Computed values

## CdAs$_{2}$ [Pna2$_{1}$, #33]
derived from G₀W₀@r²SCAN (with r²SCAN's spin-orbit coupling added) results
calculated mismatch between 1.7 eV and the gap by G0W0 with spin-orbit coupling: 0.05 eV

## Mg$_{2}$CuAl$_{3}$ [R$\bar{3}$m, #166]
r²SCAN results
energy of formation: -0.10 eV per atom

## BiHg$_{2}$BeF$_{7}$ [Pc, #7]
HSE results
calculated least direct gap: 4.25 eV
calculated band gap with spin-orbit coupling: 4.09 eV
density: 6.55 g/cm³
energy above competing phases: 39 meV/atom

## PtZnAl [F-43m]
r²SCAN results
width of the hyperbolic range of photon energy: 0.00 eV
chroma C*: 12
lightness L*: 93
redness a*: -1
yellowness b*: 12
least plasma energy over polarisations: 8.18 eV

## Cd$_{2}$InTe$_{2}$I$_{3}$ [P3m1, #156]
r²SCAN+rVV10 results
density: 5.71 g/cm³
cohesive energy: 2.41 eV/atom

## Rh$_{2}$ZrGa [I4/mmm, #139]
anisotropic Eliashberg theory in PBEsol results
superconducting temperature by anisotropic Eliashberg theory: 0.0 K

## SrSb$_{3}$ [Pm$\bar{3}$m, #221]
GGA-PBEsol results
net moment: 0.00 μB per atom

## Zn$_{2}$VN$_{3}$ [Cmc2$_{1}$, #36]
r²SCAN+rVV10 results
volume: 11.4 Å³ per atom

## Rb3Nb2O6 [I4/mmm]
anisotropic Eliashberg theory in PBEsol results
superconducting temperature by anisotropic Eliashberg theory: 0.3 K

## wolframite-type InVO$_{4}$ [P2/c, #13]
r²SCAN results
net moment: 0.00 μB per atom

## Pb3Br4Cl10 [C2/m]
HSE results
calculated band gap: 2.85 eV

## CsSnI$_{3}$ [Cmmm, #65]
r²SCAN results
volume: 48.0 Å³ per atom
expt.: CsSnI3 (Pnma): volume 43.59 Å³/atom (300 K, diffraction)

## Hg$_{3}$BO$_{3}$ [R$\bar{3}$, #148]
r²SCAN with independent particles and HSE06's gap results
electronic permittivity by independent particles: 5.75
spread of the onset of absorption between polarisations: 0.02 eV
limiting solar efficiency of a film 500 nm thick: 4.9 %
absorption coefficient at 589 nm: 0.00 per μm

## CsPbPS$_{4}$ [Pnma, #62]
r²SCAN+rVV10 results
energy of formation: -0.86 eV per atom

## NbNi$_{6}$Sb [P$\bar{6}$m2, #187]
r²SCAN results
density: 9.61 g/cm³
energy above competing phases: 81 meV/atom
cohesive energy: 4.74 eV/atom
states at Fermi level: 0.71 per eV per atom

## Ba$_{4}$Nb$_{10}$O$_{25}$ [I$\bar{4}$, #82]
r²SCAN, from the optical spectrum results
plasma energy of the free electrons: 1.64 eV